compound & symmetry & case & observed & functional & remark & result \\
\hline
ordered Sb2S1.5Se1.5 & P2_1/m, no. 11 & +1% biaxial strain in the (001) plane & Sb2S1.5Se1.5 (alloy, Pnma): band gap 1.33 eV (nanostructure, optical absorption) & LDA & - & computed band gap 0.67 eV \\
NiCo & P6_3/mmc, no. 194 & - & NiCo (Fm-3m): ordered moment 1.8 μB (for Co, neutron diffraction) & LDA & - & electronic DOS in a window of about ±0.2 eV centered on the Fermi energy 1.047 states/eV per atom; average Fermi velocity 3.161 10⁵ m/s; spin polarization around the Fermi energy -69.08 %; maximum local spin moment 1.633 Bohr magnetons \\
BaSiN2 & R3m, no. 160 & - & - & PBE+D3(BJ) & doubtful & ε_s 15.9 \\
ZrPbO2Se & P4/mmm, no. 123 & - & - & r²SCAN & - & conduction-band effective mass 0.15 m_0 \\
alpha′-InAg3 & - & - & - & GGA-PBEsol & doubtful & average Fermi velocity 12.47 10⁵ m/s \\
Zr2N2O & P1, no. 1 & -4.5% uniaxial strain along [001] & - & LDA & - & computed smallest direct gap 1.730 eV \\
ordered In0.4Ga0.4Al0.2Sb & R3m, no. 160 & +1.5% biaxial strain in the (0001) plane, other dimensions held & - & GGA-PBE & - & lowest zone-center optical phonon frequency (negative if imaginary) 27.60 1/cm \\
MoSSe & P6_3mc, no. 186 & - & MoSSe (Janus 1H monolayer, P3m1): optical gap 1.75 eV (monolayer, 77 K, photoluminescence) & HSE & - & computed band gap 1.19 eV \\
GaCuPCl & R3m, no. 160 & +4.5% uniaxial strain along [0001] & - & GGA-PBE & - & a-axis length 3.847 Å; lattice parameter c 20.25 Å; mass per unit volume 3.833 g/cc; average nearest-neighbor distance ⟨d_NN⟩ 2.324 Å; shortest P–neighbor distance in the first coordination shell 2.217 Å; largest P–ligand distance in the first coordination shell 2.330 Å \\
zinc-blende AlP & F-43m & - & zone-centre TO phonon 440 cm⁻¹ (zincblende) & GGA-PBE & without LO-TO splitting & highest-frequency Γ mode without LO–TO splitting 426 1/cm \\
RuSnSr2O6 & I4/m, no. 87 & - & - & LDA & - & computed band gap 0.00 eV \\
NiCoMn2P2 & Pmn2_1, no. 31 & +3% biaxial strain in the (001) plane & - & GGA-PBEsol & - & a-axis length 3.514 Å; lattice parameter b 5.948 Å; lattice parameter c 6.484 Å; mass per unit volume 7.093 g/cc; average nearest-neighbor distance ⟨d_NN⟩ 2.214 Å; shortest Co–neighbor distance in the first coordination shell 2.148 Å \\